{"compound": "magnesium zinc oxide MgZnO2", "space_group": "#166", "system": "(10-10) face, film thickness 4.4 Å", "method": "DFT-PBE", "valence band maximum below the vacuum level [eV]": 4.17}
{"compound": "FeNi6 intermetallic", "space_group": "#12", "system": "(100) face, film thickness 4.1 Å", "method": "DFT-PBE", "electronic DOS in a window of about ±0.2 eV centered on the Fermi energy [states/eV per atom]": 1.488, "spin polarization ratio near the Fermi energy [%]": -76.36, "maximum atom-resolved spin moment [μB]": 2.751}
{"compound": "InAlSb2", "space_group": "R3m", "system": "neutral Sb vacancy (next to 1 Al and 3 In), 28-atom cell", "method": "DFT-PBE", "computed largest eigenvalue gap in the neighborhood of the Fermi level [eV]": 0.510, "computed ε(lowest unoccupied) − ε(highest occupied) [eV]": 0.000}
{"compound": "Zn2Cd3S4Te", "space_group": "#119", "system": "neutral Zn vacancy, 30-atom supercell", "method": "DFT-PBE", "remark": "doubtful", "cell spin magnetic moment [μB]": 0.000}
{"compound": "LuPtSn intermetallic", "space_group": "#189", "method": "DFT-r2SCAN", "unit-cell parameter a [Å]": 7.406, "c-axis lattice parameter [Å]": 3.952, "calculated density [g cm⁻³]": 12.97, "mean nearest-neighbour distance [Å]": 2.843, "mean interatomic distance between tin and its 4 nearest neighbouring atoms [Å]": 2.770, "measured": "a = 7.382, c = 3.902 Å (Fe2P type)"}
{"compound": "La2O2Se", "space_group": "P-3m1", "method": "MACE-MPA-0 (machine-learned potential)", "average volume per atom [Å^3/atom]": 20.9, "measured": "volume = 20.44 Å³/atom (diffraction)"}
{"compound": "molybdenum chromium nitride Mo3CrN4", "space_group": "#187", "system": "neutral interstitial H, vs. pure elements, 32 atoms/cell", "method": "DFT-r2SCAN", "formation energy [eV]": 1.60}
{"compound": "SrMgScCd intermetallic", "system": "(110) film, approximately 8 Å thick, with Ba on the outermost Sr sites", "method": "DFT (LDA)", "mean nearest-neighbour distance [Å]": 3.029, "vertical distance between the top and bottom atoms [Å]": 6.539, "nearest-neighbour separation between a substitutional atom and the host film [Å]": 3.482}
{"compound": "AlIn3P2As2", "space_group": "#6", "method": "DFT-PBEsol", "formation energy from the elements [eV/atom]": -0.27}
{"compound": "Zr2SnGeSi2N8", "space_group": "#6", "method": "DFT-PBE", "average volume per atom [Å^3/atom]": 14.1}
{"compound": "AuAsTe2", "space_group": "#156", "method": "PET-OMAD-S (machine-learned potential)", "remark": "doubtful: it relaxed to a cell whose proportions differ from the given one's by over 8%", "average volume per atom [Å^3/atom]": 28.9}
{"compound": "magnesium zinc oxide Mg5Zn2O7", "space_group": "#12", "method": "HSE06@PBE", "computed largest eigenvalue gap in the neighborhood of the Fermi level [eV]": 4.807, "computed ε(lowest unoccupied) − ε(highest occupied) [eV]": 4.807}